Formula & Space group & System & measured & Functional & Remark & Result \\
\hline
V10NbW & C2/m & Immm order & - & HSEsol & - & calculated band gap 0.00 eV \\
ZrSnS₂Te₂ & P3̄m1, no. 164 & - & - & r2SCAN+rVV10 & - & volume per atom 27.8 Å³/atom \\
CsAsH & C2/m, no. 12 & - & - & hybrid DFT (HSE06) & - & calculated lowest direct band-gap energy E_dir 1.508 eV; harmonic mean of the directional hole effective masses 0.566 m_0 \\
YLuAl₂O₆ & P3̄m1, no. 164 & - & - & DFT (PBEsol) & - & volume per atom 11.5 Å³/atom \\
TaMoCo₈Al₂ & P3m1, no. 156 & - & - & PBEsol+DMFT & - & maximum long-time d-shell magnetic moment in the paramagnetic phase 0.387 μB; largest instantaneous d-electron local moment 1.789 μB; quasiparticle mass renormalization 1.487 \\
ordered In₀.₆Al₀.₃Ga₀.₁P & Pm, no. 6 & -4.5% isotropic strain within the (100) plane & - & hybrid DFT (HSE06) & - & cell parameter a 7.225 Å; cell parameter along the b axis 3.865 Å; unit cell dimension c 15.99 Å; D_calc 4.323 g/cc; average distance from each atom to its closest neighbor 2.380 Å; shortest Ga–neighbor distance in the first coordination shell 2.299 Å \\
NaMoIn2F6 & Fm-3m & - & - & MS1 & - & net magnetic moment μ 0.30 μB per atom \\
Zr4N3 & R3m & -0.8% biaxial strain in the (0001) plane & - & DFT (r2SCAN) & doubtful: the average over energy may be far from the value at the Fermi level itself, and can even change the other way & density of states within about 0.2 eV of the Fermi energy 0.635 states/eV per atom \\
HfTaSeTe₃ & Pm, no. 6 & - & - & DFT (r2SCAN) & - & density of states within about 0.2 eV of the Fermi energy 0.446 states/eV per atom \\
In7Ge5 & Pmm2 & - & - & DFT (r2SCAN) & - & calculated band gap 0.00 eV \\
hexagonal diamond Si & P63/mmc & +2.25% shear strain between [11-20] and [0001] & - & Stillinger-Weber (force field) & - & E_strained − E_unstrained 1.386 meV atom⁻¹; τ 0.985 GPa \\
MnAu₄Zn₃ & I4/mmm, no. 139 & - & - & DFT (r2SCAN) & - & density of states within about 0.2 eV of the Fermi energy 0.238 states/eV per atom; spin polarization near the Fermi level -1.47 %; maximum local spin moment 4.081 μB \\
NiPdAuZn₃ & I4/mmm, no. 139 & +0.75% isotropic strain within the (110) plane & - & DFT (r2SCAN) & - & ε⊥ (normal to the (110) plane) -0.861 % \\
CaAlCl5 & C2/c & - & - & DFT (PBEsol) & - & ΔHf -1.88 eV atom⁻¹ \\
Al₄B₃P₃As₄ & R3m, no. 160 & +1.5% axial strain along [0001] at fixed cross-section & - & AK13 & - & calculated band gap 0.88 eV \\
FeCo₃ & I4/mmm, no. 139 & - & - & SevenNet-l3i5 (machine-learned potential) & without LO-TO splitting & top zone-centre optical mode 274 cm^-1 \\
ordered LiGaSe₁.₅Te₀.₅ & C2, no. 5 & - & - & PBEsol+D3(BJ) & - & ΔHf -0.77 eV atom⁻¹ \\
ZrB₂C & R3̄m, no. 166 & - & - & MACE-MPA-0 (machine-learned potential) & without LO-TO splitting & top zone-centre optical mode 1365 cm^-1 \\
magnesium boronitride (Mg₃BN₃) & P4/mmm, no. 123 & +0.5% axial strain in the [001] direction & unstrained Mg3BN3 (P63/mmc): volume = 12.46 Å³/atom (diffraction) & DFT (r2SCAN) & - & volume per atom 10.6 Å³/atom \\
In₃AuAl₃Ge₂ & P6̄2m, no. 189 & -2.4% isotropic strain within the (101̄0) plane & - & MS1 & - & calculated band gap 0.00 eV \\
Au₄AgCuAl₂ & R3̄m, no. 166 & [112̄0], [11̄00] shear strain component = +4.5% & - & EAM (force field) & - & E_strained − E_unstrained 2.600 meV atom⁻¹; τ 1.124 GPa \\
NaMnAsO₄ & I4̄, no. 82 & - & - & hybrid DFT (HSE06) & - & maximum local spin moment 4.531 μB \\
CBrN & P4/nmm, no. 129 & - & - & r2SCAN+D3(BJ) & - & calculated band gap 5.43 eV \\
PoSbBr & P3m1, no. 156 & - & - & vdW-DF-cx & doubtful: the gap is so narrow that the bands may be inverted & harmonic mean of the directional hole effective masses 0.103 m_0 \\